compound	space group	system	method	remark	result	experimental value
HfNbNO3	P21	(100) surface, 14.9 Å film	PBE0@PBE	-	computed Eg (direct) 4.805 eV	-
copper thiogallate	R-3m, No. 166	Ge at the Ga position (Ge_Ga), 1 in 7	PET-MAD-S 1.6 (machine-learned potential)	-	energy of substitution 1.0 eV	-
InGaNAs	R3m	-	PBEsol	-	V/N 19 A^3/atom	-
MgZnSe2	P63mc	Cu substituting for Mg, under +1.2% of biaxial strain in the (0001) plane (on the ordered crystal's own axes), 1 in 8	PBE	-	unit-cell edge length a 4.197 angstrom; cell parameter along the c axis 13.37 angstrom; average bond length at the dopant site (4 nearest neighbors) 2.463 angstrom; change in cell volume per atom -0.597 %	-
rhombohedral diantimony triselenide	-	atomically thin sheet, 1 layer	r2SCAN+D4	-	valence band maximum below the vacuum level 5.6 eV	Sb2Se3 (orthorhombic, Pbnm setting, Pnma): ionisation energy 5.13 eV ((100) face, XPS valence band edge and secondary electron cut-off)
copper monoxide	P42/mmc, No. 131	-	PBE	-	DOS within ~0.2 eV of EF 0.541 states/eV per atom; average electron speed at the Fermi level 3.064 10⁵ m/s	-
K2TlLi3I3Br3	Cm, No. 8	-	PBE	doubtful: it includes the strain energy of another functional's geometry	E_f -1.4 eV/atom	-
Li2MgMn3O8	R-3m, No. 166	neutral vacancy on the Mn sublattice (V_Mn), 28-atom cell	PBE	-	average outward breathing displacement of the defect's nearest neighbours 0.185 angstrom; maximum host-atom displacement 0.277 angstrom	-